Experiment gives Pt3Ti (Pm-3m) a volume of 14.80 Å³/atom (diffraction). L12 Pt3Ti was studied in PET-OMat-S (machine-learned potential), where its mean atomic volume equals 15.3 Å³/atom.
Within mBEEF, rhombohedral AsBrSr2 (R-3m) (biaxially strained by +3.6% in the (0001) plane) is found to have a mean atomic volume of 35.5 Å³/atom.
tetragonal AlSnTi6 (P4/mmm) was studied in PET-OMAD-S (machine-learned potential), where its mean atomic volume equals 16.7 Å³/atom.
Within r²SCAN, Mn5Hg3S8 (P3m1) (remark: not the ground state) is found to have a mean atomic volume of 23.7 Å³/atom.
orthorhombic Al2In2NP3 (Pmm2) (uniaxial [010] strain of -3%) was studied in HISS, where its mean atomic volume equals 19.3 Å³/atom.
Within MACE-MPA-0 (machine-learned potential), monoclinic CdLi2SeSnTe3 (Cm) is found to have a mean atomic volume of 31.9 Å³/atom.
Within r2SCAN+D3(BJ), tetragonal Pd5Se2Sn (I4/mmm) is found to have a mean atomic volume of 17.8 Å³/atom.
tetragonal In2NOSc4Zr2 (I4/mmm) was studied in GGA-PBEsol, where its mean atomic volume equals 17.3 Å³/atom.
monoclinic SSeSi (C2/m) was studied in rev-vdW-DF2, where its mean atomic volume equals 26.1 Å³/atom.
ZnRh2In (Fm-3m) was studied in MACE-MPA-0 (machine-learned potential), where its mean atomic volume equals 15.5 Å³/atom.
orthorhombic BiCoS (Pmn21) (biaxially strained by +0.75% in the (010) plane) was studied in r2SCAN-L, where its mean atomic volume equals 18.6 Å³/atom.
Within r²SCAN, tetragonal Cu2MoZr3 (P4/mmm) is found to have a mean atomic volume of 17.8 Å³/atom.